DFT results

r2SCAN predicts that ThFe₄Co (P6̄m2) has an atomic volume of 15.2 Å³/atom.
r2SCAN+rVV10 predicts that Ca₂SnBr₆ (R3̄m) has an atomic volume of 32.7 Å³/atom.
r2SCAN predicts that Cr2SiO4 (Fddd) has an atomic volume of 10.9 Å³/atom. As measured, it has a volume of 10.89 Å³/atom (diffraction).
HSE06 gives Ti2Sn3O10 (Cmm2) an atomic volume of 11.3 Å³/atom.
r2SCAN gives CaHfIr (P4/nmm) an atomic volume of 24.4 Å³/atom.
r2SCAN gives Zr₃Ti₂Ga₃ (P6₃/mcm) an atomic volume of 18.7 Å³/atom. Experimentally, Zr3Ti2Ga3 (P63/mcm) has a volume of 18.94 Å³/atom (diffraction).
r2SCAN+rVV10 predicts that Pt₃Bi₄Se₂ (P31m) has an atomic volume of 24.5 Å³/atom.
r2SCAN+rVV10 predicts that Ag₂InGaTe₂Se₂ (C2) has an atomic volume of 28.8 Å³/atom.
r2SCAN predicts that Sr₃AgSn₂ (Pnma) has an atomic volume of 34.4 Å³/atom.
r2SCAN+rVV10 gives Rb2SbBr5 (I4mm) an atomic volume of 36.3 Å³/atom.
r2SCAN predicts that CdZnTe₂ (I4̄2d) (no spin) has an atomic volume of 31.7 Å³/atom.
r2SCAN gives CaNi4O8 (R-3m) an atomic volume of 11.9 Å³/atom.
r2SCAN gives IrAl₃ (P6₃/mmc) an atomic volume of 15.3 Å³/atom.
r2SCANh gives Zn15NiO16 (Cm) an atomic volume of 11.7 Å³/atom.
r2SCAN gives Sr₃Sn (Pm3̄m) an atomic volume of 38.2 Å³/atom.
r2SCAN+U gives AlTi₇F₂₄ (P1̄) an atomic volume of 13.3 Å³/atom.
r2SCAN predicts that Hf₅Si₄ (P4₁2₁2) has an atomic volume of 17.7 Å³/atom.
r2SCAN+rVV10 gives ScAsTe (P4/nmm) an atomic volume of 22.0 Å³/atom.
r2SCAN predicts that AuCu3-type PuAl₃ has an atomic volume of 19.3 Å³/atom.
r2SCAN+rVV10 predicts that AgZn2InTe4 (Pm) has an atomic volume of 30.8 Å³/atom.
r2SCAN+U predicts that LiMnI₃ (R3̄) has an atomic volume of 32.0 Å³/atom.
r2SCAN predicts that V₃Te (Pm3̄n) has an atomic volume of 14.6 Å³/atom.
r2SCAN+rVV10 predicts that BiSc6Se4 (Cmcm) has an atomic volume of 21.5 Å³/atom.
r2SCAN+U predicts that Ca₁₆Cr₁₅O₄₂(SO₆) (P1̄) has an atomic volume of 10.5 Å³/atom.